Computed values

Calculations on the (11-20) surface of CaMg5P4 in P-3m1 (8.4 Å film) with BEEF-vdW yield a specific surface energy of 0.94 J/m2.
Calculations on ordered Nb₂Co₂GaSb₀.₅As₀.₅ in I-4 with DFT-r2SCAN yield a volume per atom of 15.8 Å3/atom.
Calculations on the (1 1 0) facet of ScZr₄N₅ in I4/m (10.1 Å film) with r2SCAN+SOC yield a density of states within about 0.2 eV of the Fermi energy of 0.345 states/eV per atom.
With DFT-r2SCAN, we obtain for Pt₂Al₃ in P-3m1 a unit-cell parameter a of 4.211 Å and a unit cell dimension c of 5.190 Å. Experiment gives Pt2Al3 (P-3m1) a = 4.207, c = 5.173 Å (Ni2Al3 type, powder XRD with LaB6 standard).
Calculations on the point defect Ga_Te in Bi₂TeO₅ in Aem2 (1 in 4) with r2SCAN+D3(BJ) yield a total spin magnetic moment of the cell of 1 Bohr magnetons and a maximum local spin moment of 0.180 Bohr magnetons.
With DFT-r2SCAN, we obtain for a (110) slab of ScTiCo₂ (about 8 Å thick, with Lu for the outermost Sc) a calculated energy band gap of 0.00 eV.
With DFT-HSE06, we obtain for a neutral H interstitial in CaH12O6Cl2 in P321 (42-atom cell) (remark: doubtful: the cell's symmetry or starting geometry may have kept it from a lower structure) a calculated largest energy gap near the Fermi level of 6.085 eV, a calculated E_LUMO − E_HOMO of 0.000 eV, a total spin magnetic moment of the cell of 0.250 Bohr magnetons and a maximum local spin moment of 0.006 Bohr magnetons.
With DFT-r2SCAN, we obtain for NaCu₃ZrSe₂S₂ in Cmm2 a hole eff. mass (directional harmonic avg.) of 0.816 m_e.
With DFT-PBEsol, we obtain for Ir₂CuNi in Pmm2 a density of states within about 0.4 eV of the Fermi energy of 1.137 states/eV per atom and an energy of mixing ΔE_mix (reference states: IrNi and IrCu, both in space group Pmmn) of 10.65 meV per atom.
With PBEsol+DMFT, we obtain for corundum-type Ti2O3 in R-3c a largest long-lived d-shell local moment in the paramagnetic state of 0.144 Bohr magnetons and a highest instantaneous on-site magnetic moment of the d electrons of 1.329 Bohr magnetons.
Calculations on the point defect Vac_Ti⁰ (5-fold site) in Ti₄N₃ in I4/mmm (35-atom cell, Ti-rich) with DFT-PBEsol yield a defect formation energy of 4.59 eV.
With DFT-HSE06, we obtain for the point defect Mn_Ni in Ti₄NiCu in P4/mmm (1 in 4) (remark: doubtful: it includes the strain energy of another functional's geometry) a ΔE_sub of 1.80 eV.
With optB88-vdW, we obtain for zirconia in C2/m a calculated largest energy gap near the Fermi level of 4.133 eV and a calculated E_LUMO − E_HOMO of 4.133 eV. Experimentally, ZrO2 (P21/c) has a band gap of 5.3 eV.
Calculations on the point defect Cd_Ga in MnCu₆Ga in Amm2 (1 in 4) with DFT-PBEsol yield a unit-cell parameter a of 4.227 Å, a b lattice parameter of 5.146 Å, a unit cell dimension c of 8.917 Å, an average distance from the impurity site to the 12 nearest atoms of 2.635 Å and a volume change per atom of 1.418 %.
Calculations on Zr₂NiZn₃ in P6₃/mmc with DFT-PBEsol yield a volume per atom of 15.3 Å3/atom.
With DFT-r2SCAN, we obtain for the (0 0 1) facet of TaVSi in Pnma (3.9 Å film) an average nearest-neighbour interatomic distance of 2.515 Å, a distance between the top and bottom atomic planes of the slab of 2.496 Å and a shortest nearest-neighbor distance of 2.472 Å.
With DFT-PBEsol, we obtain for the point defect Vac_Mo⁰ (6-fold site) in Mo₁₀Si₅P in C2 (32-atom cell) a density of states within about 0.4 eV of the Fermi energy of 0.639 states/eV per atom.
With DFT-r2SCAN, we obtain for the (11-20) facet of ordered Hg₀.₂₅Zn₀.₇₅S₀.₂₅Te₀.₇₅ in P3m1 (6.4 Å film) an average nearest-neighbour interatomic distance of 2.505 Å, a distance between the top and bottom atomic planes of the slab of 5.128 Å and a shortest nearest-neighbor distance of 2.254 Å.
Calculations on the (1 0 0) facet of CsHSe in P2₁/m (9.5 Å film) with DFT-HSE06 yield a calculated E_g (direct) of 3.491 eV.
With DFT (LDA), we obtain for the (0 1 0) facet of Sc₃GeTe₂ in Fddd (8.5 Å film) (remark: doubtful: it includes the strain energy of another functional's geometry) a specific surface energy of 0.74 J/m2.
With DFT-PBEsol, we obtain for TiNb₂Ge₂ in P4/mbm (remark: doubtful: two programs disagree under PBEsol) an Im(ñ) at 589 nm of 2.931.
Calculations on the (1 0 0) facet of Sc₃SnO in P4/mbm (9.2 Å film) with DFT-PBEsol yield a density of states within about 0.2 eV of the Fermi energy of 1.073 states/eV per atom.
Calculations on Ti substituting for Cu in chalcopyrite CuBSe2 in I-42d (1 in 8) with RS-DDH (remark: doubtful: the moment doesn't fit the electron count, so bands are partly filled on this k-mesh) yield a calculated largest energy gap near the Fermi level of 0.899 eV, a calculated E_LUMO − E_HOMO of 0.000 eV, a total spin magnetic moment of the cell of 2.75 Bohr magnetons and a maximum local spin moment of 1.662 Bohr magnetons.
With DFT-HSE06, we obtain for the point defect W_Co in Mn₂CoAl in F-43m (1 in 8) (remark: doubtful: the moment doesn't fit the electron count, so bands are partly filled on this k-mesh) a calculated E_LUMO − E_HOMO of 0.000 eV, a total spin magnetic moment of the cell of 61.75 Bohr magnetons and a maximum local spin moment of 3.772 Bohr magnetons.